MgZn<sub>2</sub>Se<sub>3</sub> (Cmc2<sub>1</sub>, orthorhombic)
functional: r²SCAN
average volume per atom: 23.9 Å^3/atom

CaAgF<sub>4</sub> (I4/mcm, tetragonal)
functional: r²SCAN
average volume per atom: 13.7 Å^3/atom

(CH<sub>3</sub>NH<sub>3</sub>)<sub>2</sub>CdBr<sub>4</sub> (Cmce, orthorhombic)
functional: HSE06+D3
average volume per atom: 14.2 Å^3/atom

Cr3Si-type V<sub>3</sub>Pt
functional: r²SCAN
average volume per atom: 13.8 Å^3/atom
experiment: volume = 13.95 Å³/atom (diffraction)

Hf<sub>3</sub>SiO (Cmcm, orthorhombic)
functional: r²SCAN
average volume per atom: 15.8 Å^3/atom

Cs<sub>6</sub>HfS<sub>4</sub> (P6<sub>3</sub>mc, hexagonal)
functional: r²SCAN+rVV10
average volume per atom: 40.1 Å^3/atom

Li<sub>6</sub>MgIn<sub>2</sub> (Pnnm, orthorhombic)
functional: r²SCAN
average volume per atom: 18.5 Å^3/atom

GeSbS (C2/m, monoclinic)
functional: rev-vdW-DF2
average volume per atom: 27.1 Å^3/atom

TaNi<sub>6</sub>In (P6<sub>3</sub>/mmc, hexagonal)
functional: r²SCAN
average volume per atom: 12.2 Å^3/atom

Ba<sub>3</sub>IrAu (P2<sub>1</sub>/m, monoclinic)
functional: optB86b-vdW
average volume per atom: 34.7 Å^3/atom

Sc<sub>5</sub>SiSe<sub>5</sub> (C2/m, monoclinic)
functional: r²SCAN
average volume per atom: 22.0 Å^3/atom

Mo<sub>2</sub>MnB<sub>2</sub> (P4/mbm, tetragonal)
functional: r²SCAN
average volume per atom: 10.7 Å^3/atom

LaCd<sub>2</sub>Al<sub>3</sub> (P6/mmm, hexagonal)
functional: r²SCAN
average volume per atom: 21.8 Å^3/atom

Ba2Pd6As5 (I4/mmm)
functional: r²SCAN
average volume per atom: 21.2 Å^3/atom

Ti<sub>4</sub>Rh<sub>3</sub> (I4/mmm, tetragonal)
functional: r²SCAN
average volume per atom: 15.0 Å^3/atom

Sc<sub>2</sub>TiO<sub>5</sub> (Cmcm, orthorhombic)
functional: r²SCANh
average volume per atom: 12.4 Å^3/atom

cubic MoF<sub>6</sub> (Im-3m, cubic)
functional: r²SCAN+D4
average volume per atom: 18.7 Å^3/atom
experiment: MoF6 (Pnma): volume = 14.16 Å³/atom (diffraction)

AgAu4In (C2/m)
functional: r²SCAN
average volume per atom: 18.1 Å^3/atom

Cu<sub>2</sub>HgGeSeS<sub>3</sub> (Cm, monoclinic)
functional: r²SCAN+rVV10
average volume per atom: 20.4 Å^3/atom

holmium copper germanide HoCu2Ge2 (I4/mmm, No. 139)
functional: r²SCAN+rVV10
average volume per atom: 16.3 Å^3/atom

KCaV<sub>2</sub>F<sub>9</sub> (C222<sub>1</sub>, orthorhombic)
functional: r²SCAN+U
average volume per atom: 13.8 Å^3/atom

Pt<sub>6</sub>Si<sub>5</sub> (P2<sub>1</sub>/m, monoclinic)
functional: r²SCAN
average volume per atom: 15.3 Å^3/atom

BaFe<sub>2</sub>O<sub>4</sub> (P6<sub>3</sub>, hexagonal)
functional: r²SCAN
average volume per atom: 15.9 Å^3/atom
experiment: BaFe2O4 (Cmc21): volume = 15.47 Å³/atom (diffraction)

Rb<sub>2</sub>CoF<sub>4</sub> (I4/mmm, tetragonal)
functional: r²SCAN
average volume per atom: 16.7 Å^3/atom